Simulation summary

PBE0-1/3 gives Sc2GaN3 [#164] a computed energy gap of 3.22 eV.
hybrid DFT (HSE06) predicts that KAs4O6Br [#191] (with the lattice vectors of KAs4O6Cl) has a computed energy gap of 4.24 eV.
hybrid DFT (HSE06) predicts that In2O3 [C2/m] (on the lattice of Y2O3) has a computed energy gap of 1.45 eV. In the lab, unstrained In2O3 (phase not stated) shows an optical gap of 3.7 eV (direct).
hybrid DFT (HSE06) predicts that beta-RuP4 [P-1] has a computed energy gap of 1.94 eV. Experimentally, it has a band gap of 0.64 eV (h, triclinic, powder, 400 to 550 K, thermal gap, twice the resistivity activation energy, resistivity vs temperature).
hybrid DFT (HSE06) gives CrB-type YGe [Cmcm] (+1.6% biaxial strain in the (001) plane, other dimensions held) a computed energy gap of 0.00 eV. Experimentally, unstrained YGe (Cmcm) has a band gap of 0 eV (metallic, no gap).
r²SCANh predicts that ZnAlAsS [#160] has a computed energy gap of 2.37 eV.
DFT (r2SCAN) gives HfSn2GeO8 [Cmmm] a computed energy gap of 2.54 eV.
DFT (PBEsol) gives SrPtO3 [Imma] a computed energy gap of 0.23 eV.
hybrid DFT (HSE06) predicts that Ga2B2AsPSb2 [#5] has a computed energy gap of 0.83 eV.
vdW-DF gives AuSn2In [#123] a computed energy gap of 0.00 eV.
WC predicts that ScZrCu2Ga2 [P-6m2] has a computed energy gap of 0.00 eV.
DFT (PBEsol) predicts that Al3B2N4Sb [#160] has a computed energy gap of 0.00 eV.
CAM-B3LYP gives BeHgS2 [#115] a computed energy gap of 4.78 eV.
optB86b-vdW predicts that ZnY2ScN [#123] has a computed energy gap of 0.00 eV.
HISS gives Sn2PtS3Se3 [#156] (-2.4% strain applied along the [0001] axis) a computed energy gap of 1.01 eV.
hybrid DFT (HSE06) predicts that Ga4AlBN6 [R3] (+1% uniaxial strain along [0001]) has a computed energy gap of 3.97 eV.
DFT (r2SCAN) predicts that LiFe2Si [#225] has a computed energy gap of 0.00 eV.
DFT (r2SCAN) gives wurtzite-derived ZnSiN2 (-0.5% (001) biaxial strain) a computed energy gap of 3.95 eV.
hybrid DFT (HSE06) predicts that Ca3AlN3 [P4/mmm] (-1% uniaxial strain along [001]) has a computed energy gap of 0.00 eV.
optB86b-vdW gives GeBi4Te7 [#164] (-0.8% strain applied along the [11-20] axis) a computed energy gap of 0.42 eV. When unstrained GeBi4Te7 (layered, alternating Bi2Te3 quintuple and GeBi2Te4 septuple layers, PbBi4Te7 type, P-3m1) is measured, the band gap is 0.17 eV (single crystal, 23 K, ARPES).
MS-PBEl gives VSn2S3Se3 [#146] ((0001)-plane biaxial strain: +2.4%, cell clamped out of plane) a computed energy gap of 0.00 eV.
optB88-vdW predicts that MgPbSSe [#12] has a computed energy gap of 1.10 eV.
r²SCAN+rVV10 predicts that trigonal LiNbO3 (+1% (0001) biaxial strain) has a computed energy gap of 3.98 eV. In experiments on unstrained LiNbO3 (R3c), the band gap is 4.0 eV (approximate value).
DD-RSH-CAM predicts that MgZnSe2 [#115] ((001)-plane biaxial strain: +2.25%, cell clamped out of plane) has a computed energy gap of 3.17 eV.